Simulation summary

Calculations on WSnO4 (Pnna) (+2.25% biaxial strain in the (100) plane, other dimensions held) with DFT-r2SCAN (remark: without LO-TO splitting) yield a highest Γ-point phonon frequency of 965 cm⁻¹. Experimentally, unstrained WSnO4 (Pnna) has a highest zone-centre phonon of 778 cm⁻¹ (powder, micro-Raman spectroscopy). With DFT-r2SCAN, we obtain for SnAg<sub>2</sub>BeTe<sub>4</sub> (I-42m, no. 121) (+1.5% shear, axes [100] and [001]) (remark: without LO-TO splitting) a highest Γ-point phonon frequency of 442 cm⁻¹. With PET-OMat-S (machine-learned potential), we obtain for CuNiPtHf (F-43m, no. 216) (remark: without LO-TO splitting) a highest Γ-point phonon frequency of 172 cm⁻¹. Calculations on Pt<sub>5</sub>Co<sub>4</sub> (I4/mmm, no. 139) with DFT-r2SCAN (remark: without LO-TO splitting) yield a highest Γ-point phonon frequency of 222 cm⁻¹. With CHGNet 0.3.0 (machine-learned potential), we obtain for scandium disilicide (ScSi<sub>2</sub>) (Cmcm, no. 63) (remark: doubtful: it relaxed to a cell whose proportions differ from the given one's by over 8%; without LO-TO splitting) a highest Γ-point phonon frequency of 405 cm⁻¹. Calculations on Be2HgZnS4 (P3m1) with PET-OMat-S+D3(BJ) (machine-learned potential) (remark: without LO-TO splitting) yield a highest Γ-point phonon frequency of 626 cm⁻¹. Calculations on copper metasilicate (CuSiO<sub>3</sub>) (Pmma, no. 51) with PET-OMat-S+D3(BJ) (machine-learned potential) (remark: not the ground state; without LO-TO splitting) yield a highest Γ-point phonon frequency of 958 cm⁻¹. Calculations on ordered Hg<sub>0.5</sub>Zn<sub>0.5</sub>Se (Cm, no. 8) (pressure: 2 GPa) with DFT-r2SCAN (remark: without LO-TO splitting) yield a highest Γ-point phonon frequency of 226 cm⁻¹. Calculations on hydrogen (H) (Pa-3, no. 205) (pressure: 2 GPa) with r²SCAN+D3(BJ) (remark: without LO-TO splitting) yield a highest Γ-point phonon frequency of 4418 cm⁻¹. Experimentally, H2 (P63/mmc) at ambient pressure has a highest zone-centre phonon of 4150 cm⁻¹ (coherent Raman spectroscopy of the Q1(0) vibron). Calculations on LiSr2AuO4 (P4/mmm) with DFT-HSE06 (remark: without LO-TO splitting) yield a highest Γ-point phonon frequency of 648 cm⁻¹. Calculations on In<sub>8</sub>Au<sub>2</sub>PdNi (I4/mmm, no. 139) (in the NiPdAu<sub>2</sub>Sn<sub>8</sub> lattice) with DFT-r2SCAN (remark: without LO-TO splitting) yield a highest Γ-point phonon frequency of 158 cm⁻¹. Calculations on BaSi2 (P6/mmm) (+1% uniaxial strain along [11-20], other dimensions held) with DFT-PBEsol (remark: without LO-TO splitting) yield a highest Γ-point phonon frequency of 427 cm⁻¹. In the lab, BaSi2 (orthorhombic, Pnma) shows a highest zone-centre phonon of 486 cm⁻¹ (film, Raman microscopy). With SevenNet-0 (machine-learned potential), we obtain for Cu<sub>4</sub>AgNb (F-43m, no. 216) (in the NbRuCu<sub>4</sub> lattice) (remark: without LO-TO splitting) a highest Γ-point phonon frequency of 352 cm⁻¹. With DFT-PBEsol, we obtain for SnNiMo (P6<sub>3</sub>/mmc, no. 194) (remark: without LO-TO splitting) a highest Γ-point phonon frequency of 240 cm⁻¹. Calculations on Ru2ZnP (P4/mmm) with DFT-PBEsol (remark: without LO-TO splitting) yield a highest Γ-point phonon frequency of 341 cm⁻¹. With DFT-PBEsol, we obtain for Sn<sub>2</sub>GaAuBa (I4mm, no. 107) (remark: without LO-TO splitting) a highest Γ-point phonon frequency of 194 cm⁻¹. With rVV10, we obtain for InSb<sub>3</sub>Se<sub>2</sub>Te<sub>4</sub> (R3m, no. 160) (remark: without LO-TO splitting) a highest Γ-point phonon frequency of 169 cm⁻¹. With PET-OMAD-S (machine-learned potential), we obtain for Y2SiSe (R-3m) (remark: without LO-TO splitting) a highest Γ-point phonon frequency of 312 cm⁻¹. With DFT-r2SCAN, we obtain for VKTe<sub>3</sub> (C222<sub>1</sub>, no. 20) (remark: without LO-TO splitting) a highest Γ-point phonon frequency of 299 cm⁻¹. With DFT-PBEsol, we obtain for Ag2PbGeS2Se2 (C2) (remark: without LO-TO splitting) a highest Γ-point phonon frequency of 371 cm⁻¹. Calculations on AlB<sub>2</sub>P<sub>2</sub>As (I-4m2, no. 119) with SevenNet-l3i5 (machine-learned potential) (remark: without LO-TO splitting) yield a highest Γ-point phonon frequency of 700 cm⁻¹. Calculations on SnLa<sub>2</sub>MgO<sub>6</sub> (R-3, no. 148) (under uniaxial strain of +0.8% in the [0001] direction) with DFT-PBEsol (remark: without LO-TO splitting) yield a highest Γ-point phonon frequency of 661 cm⁻¹. Experimentally, unstrained SnLa2MgO6 (P21/c) has a highest zone-centre phonon of 668.6 cm⁻¹ (powder, Raman). Calculations on Ag<sub>3</sub>BaSi (I4mm, no. 107) with DFT-HSE06 (remark: without LO-TO splitting) yield a highest Γ-point phonon frequency of 266 cm⁻¹. With DFT-HSE06, we obtain for CsGeSbI<sub>6</sub> (P312, no. 149) (remark: without LO-TO splitting) a highest Γ-point phonon frequency of 163 cm⁻¹.